In experiments on undoped Sr3Ti2O7 (I4/mmm), the band gap is 3.14 eV (powder, UV-visible diffuse reflectance). HSE06 hybrid DFT predicts that Sc substituting for Ti in Ruddlesden–Popper Sr3Ti2O7 [I4/mmm] (1 in 8) has a computed max. energy gap near E<sub>F</sub> of 2.989 eV, a computed HOMO-LUMO gap of 0.000 eV, a total spin magnetic moment of the cell of 1 Bohr magnetons and a maximum local spin moment of 0.142 Bohr magnetons.
DFT-LDA gives a substitutional Au impurity at the Zn site in CaZnAl [C2/m, #12] (1 in 12) (remark: doubtful: it includes the strain energy of another functional's geometry) a substitution energy E<sub>sub</sub> of -1.22 eV.
WC gives VCo3 [Pm-3m] a D(E) averaged from about 0.4 eV below to about 0.4 eV above E<sub>F</sub> of 1.010 states/eV per atom.
HISS gives a neutral Ag antisite on the La site (next to 3 Ag and 4 Pd) in La<sub>4</sub>PdAg<sub>3</sub> [Pmm2, #25] (32-atom cell) a D(E) averaged from about 0.4 eV below to about 0.4 eV above E<sub>F</sub> of 0.729 states/eV per atom.
DFT (PBEsol) predicts that V_{Al}^{0} in Cu2ZnAlTe4 [I-42m] (calculated in a cell of 32 atoms) has a D(E) averaged from about 0.4 eV below to about 0.4 eV above E<sub>F</sub> of 0.537 states/eV per atom.
DFT (PBEsol) gives a neutral Nb antisite on the Au site in Nb<sub>4</sub>AuZnC<sub>2</sub> [P-6m2, #187] (32-atom cell) a D(E) averaged from about 0.4 eV below to about 0.4 eV above E<sub>F</sub> of 0.563 states/eV per atom.
r2SCAN meta-GGA gives a neutral B-on-C antisite in YPdBC [P4/nmm] (32-atom cell) a mean radial displacement of the defect's first coordination shell (positive outward) of 0.086 Å and a largest host-atom relaxation distance of 0.091 Å.
PET-MAD-S 1.6 (machine-learned potential) predicts that Y<sub>2</sub>Pd<sub>2</sub>Cu<sub>3</sub> [C2/m, #12] has a G<sub>VRH</sub> of 31.64 GPa, a Hill Young's modulus E<sub>H</sub> of 85.38 GPa, a polycrystalline Poisson's ratio ν (Hill average) of 0.349, a polycrystalline longitudinal sound velocity of 4.167 km s⁻¹, a S-wave velocity of the polycrystalline material of 2.006 km s⁻¹ and a Debye temperature from elastic constants of 258.4 K.
optPBE-vdW predicts that Ag substituting for Ir in Ca2Ir2GaAl [C2/c] (1 in 8) has a D(E) averaged from about 0.4 eV below to about 0.4 eV above E<sub>F</sub> of 0.453 states/eV per atom.
r2SCAN+SOC gives a neutral Te vacancy (site 3 of 3) in a sheet of Ta2Te3 (30-atom cell) a D(E) averaged from about 0.4 eV below to about 0.4 eV above E<sub>F</sub> of 0.373 states/eV per atom.
r2SCAN meta-GGA gives the (100) surface of Mg6CuZn [I4/mmm] (6.6 Å film) a workfunction of 3.83 eV.
vdW-DF-cx gives the (11-20) face of LiMgH<sub>3</sub> [R-3, #148] (5.0 Å film) (remark: doubtful: it includes the strain energy of another functional's geometry) a specific surface energy of 0.68 J m-2.